With r²SCAN, we obtain for Sr2NI [P63/mmc, #194] (under an applied pressure of 0.5 GPa) a calculated direct gap Eg,dir of 2.348 eV.
Calculations on NaRhTe2 [R-3m] with GGA-PBEsol yield a calculated direct gap Eg,dir of 0.578 eV.
With CAM-B3LYP, we obtain for ScInGa2N4 [P3m1, #156] (under an applied pressure of 1.5 GPa) a calculated direct gap Eg,dir of 5.237 eV.
With HISS, we obtain for In2Ga2AsP2Sb [P2, #3] ((100) in-plane biaxial strain of +2%) a calculated direct gap Eg,dir of 0.774 eV, an elastic strain energy of 6.868 meV per atom and a direction-averaged in-plane stress σip (positive for tension) of 2.135 GPa.
Calculations on B3N2P [I-4m2, #119] (-2.4% [110] uniaxial strain) with r²SCAN yield a calculated direct gap Eg,dir of 1.861 eV.
As measured, unstrained AgGaO2 (Pna21) has a band gap of 2.2 eV (powder). Calculations on alpha-AgGaO2 [R-3m, #166] (-3% [0001] uniaxial strain) with HSE yield a calculated direct gap Eg,dir of 3.833 eV.
With HSE, we obtain for AuAgCl6 [R-3, #148] ((0001) in-plane biaxial strain of -1.5%) a calculated direct gap Eg,dir of 1.586 eV.
With PBE0, we obtain for AlB2P2As [Imm2, #44] (under an applied pressure of 2.5 GPa) a calculated direct gap Eg,dir of 1.745 eV.
Calculations on Pb6MgSe7 [I4/mmm, #139] with HSE yield a calculated direct gap Eg,dir of 1.060 eV and a hole conductivity effective mass (directional harmonic mean) of 0.234 m_0.
Calculations on CuAlSnSe4 [I-4] with DD-RSH-CAM yield a calculated direct gap Eg,dir of 1.941 eV.
Calculations on Au2N2C2SO [Pm] (on the lattice of Ag2N2C2SO) with r²SCAN+D3(BJ) yield a calculated direct gap Eg,dir of 2.332 eV.
Measurements on unstrained MgSe (zinc blende, F-43m) find a band gap of 4.05 eV (300 K). Calculations on rocksalt MgSe [Fm-3m, #225] (-1.2% [001] uniaxial strain) with GGA-PBEsol yield a calculated direct gap Eg,dir of 2.542 eV.
With WC, we obtain for LaPbO2Br [I4mm, #107] ((001) in-plane biaxial strain of +2%) a calculated direct gap Eg,dir of 2.907 eV.
With HSE, we obtain for Al6AsSb5 [P3m1, #156] (in the unit cell of Ga6AsSb5) a calculated direct gap Eg,dir of 1.154 eV.
With HSE12s, we obtain for PbSe2 [I4/mcm, #140] a calculated direct gap Eg,dir of 0.769 eV.
With HSE, we obtain for SrCa3S4 [P4/mmm, #123] a calculated direct gap Eg,dir of 3.414 eV.
Calculations on Sr4AsBiO [I4mm, #107] (in the unit cell of Sr4PBiO) with mBJ yield a calculated direct gap Eg,dir of 1.619 eV.
Experiment gives CdO (rocksalt, Fm-3m) a smallest direct gap of 2.3 eV (optical band gap). Calculations on wurtzite CdO [P63mc, #186] with HSE yield a calculated direct gap Eg,dir of 1.109 eV.
With HSE, we obtain for InSb3Se4Te2 [R3m, #160] a calculated direct gap Eg,dir of 0.845 eV.
With DFT-LDA, we obtain for ScAlN2 [P4/mmm, #123] (under an applied pressure of 6 GPa) a calculated direct gap Eg,dir of 0.456 eV.
Calculations on TeSe2 [C2/m, #12] (-1% [001] uniaxial strain) with r²SCANh yield a calculated direct gap Eg,dir of 1.269 eV.
When Ba2BiTaO6 (R-3) is measured, the band gap is 3.2 eV (film, 40 nm, optical absorption). Calculations on monoclinic Ba2BiTaO6 with mTASK yield a calculated direct gap Eg,dir of 3.523 eV.
In experiments on CdGa4Sb4Te (alloy, F-43m), the band gap is 0.8 eV (300 K, handbook value). With M06-SX, we obtain for CdGa4Sb4Te [R3m, #160] a calculated direct gap Eg,dir of 0.787 eV.
Calculations on Sr3BaO4 [Pm-3m, #221] with GGA-PBEsol yield a calculated direct gap Eg,dir of 2.321 eV.